Simulation summary

PBE+SOC gives AlSb a volume per atom of 30 Å^3/atom. Experimentally, it has a volume of 28.86 Å³/atom (diffraction).
PBEsol gives hexagonal Ag2O (remark: doubtful) an electron-phonon resistivity at 300 K of 35 μΩ cm.
SevenNet-0 (machine-learned potential) gives HfZrCAs (space group P4/mmm, No. 123) a C44 of 60.57 GPa, a ν (Hill average) of 0.260, an aggregate compressional wave velocity VP of 5.346 km/s, a transverse elastic wave velocity in the polycrystal of 3.046 km/s and an elastic-constant Debye temperature TD of 396.8 K.
GW (G0W0@PBE) predicts that rock-salt CaS (space group Fm-3m) has a calculated minimum vertical band gap of 5.012 eV. Experiment gives it a smallest direct gap of 5.3 eV.
LDA gives HfAu2Ga (space group Fm-3m, No. 225) a formation energy from the elements of -0.5 eV/atom.
PBEsol gives Al3PN2 (space group P3m1, No. 156) a density ρ of 2.939 g/cm^3, a mean nearest-neighbour distance of 1.968 Å, a unit cell dimension a of 3.291 Å, a c-axis lattice parameter of 8.430 Å and a mean distance between the nitrogen site and the 4 closest atoms of 1.959 Å.
PBEsol predicts that TaNbGe (space group P3m1) has a C13 of 148.9 GPa, a C33 of 263.7 GPa, a C44 of 77.91 GPa, an intraband plasma frequency ωp (isotropic average) of 4.724 eV, an unscreened plasma energy in the basal plane of 4.713 eV and a Drude plasma energy ħω_p along the c axis of 4.747 eV.
PBEsol gives LiTiO2 (space group I41/amd) a density ρ of 4.242 g/cm^3, a mean nearest-neighbour distance of 2.015 Å, a unit cell dimension a of 4.030 Å, a c-axis lattice parameter of 8.370 Å and a mean distance between the titanium site and the 6 closest atoms of 2.040 Å. In experiments on LiTiO2 (Fm-3m), the density is 3.8 g/cm³ (powder, cubic, disordered Li and Ti).
GW (G0W0@PBE) gives cubic BP (under biaxial strain of -0.75% in the (110) plane) a calculated Eg of 1.8 eV. Experiment gives unstrained BP (zinc blende, F-43m) a band gap of 2.0 eV.
PBEsol predicts that β-NiZn (space group Pm-3m, No. 221) has a DOS within ~0.2 eV of EF of 0.577 states/eV per atom and a Fermi velocity averaged over the Fermi surface of 4.532 10⁵ m/s.
LDA predicts that RhIrAl2 (space group P4/mmm, No. 123) has a formation energy from the elements of -1.1 eV/atom.
AM05 predicts that NbMo (space group Pm-3m) has a calculated Eg of 0.0 eV.
PBEsol gives Ti2CS (space group P63/mmc) (at 5 GPa) an electron-phonon resistivity at 300 K of 13 μΩ cm. In experiments on Ti2CS (MAX phase, P63/mmc) at ambient pressure, the resistivity is 52 μΩ cm (300 K, residual resistivity ratio 2.3).
PW91 gives antifluorite Rb2S (+1.5% [001] uniaxial strain) a calculated Eg of 2.0 eV.
GW (G0W0@PBEsol) predicts that BN (space group Fmm2, No. 42) (under biaxial strain of +0.5% in the (010) plane) has a calculated Eg of 5.0 eV. In the lab, unstrained BN (phase not stated) shows a band gap of 6.4 eV (300 K, indirect).
GW (G0W0@PBE) predicts that Mg2Si (space group Fm-3m, No. 225) has a calculated minimum vertical band gap of 2.382 eV. When Mg2Si (Fm-3m) is measured, the smallest direct gap is 2.17 eV.